USbAs (P4/nmm): theory against experiment

Density. Calculations give 9.68 g/cm³ with r²SCAN, 10.03 g/cm³ with GGA-PBE, 9.83 g/cm³ with r2SCAN+rVV10 and 10.45 g/cm³ with GGA-PBEsol. Experiment gives 9.9 g/cm³ (Cu2Sb type, X-ray density, X-ray diffraction).

Volume. Calculations give 24.45 Å³/atom with r2SCAN+rVV10, 24.21 Å³/atom with PET-OMat-S (machine-learned potential), 23.99 Å³/atom with GGA-PBE, 23.03 Å³/atom with GGA-PBEsol, 24.85 Å³/atom with r²SCAN and 22.9 Å³/atom with mBEEF. Measurements give 24.32 Å³/atom (diffraction).

Lattice constant a. Calculations give 4.083 Å with GGA-PBEsol. Measurements give 4.152 Å (diffraction).

Lattice constant c. Calculations give 8.201 Å with GGA-PBEsol. Measurements give 8.463 Å (Cu2Sb type, X-ray diffraction).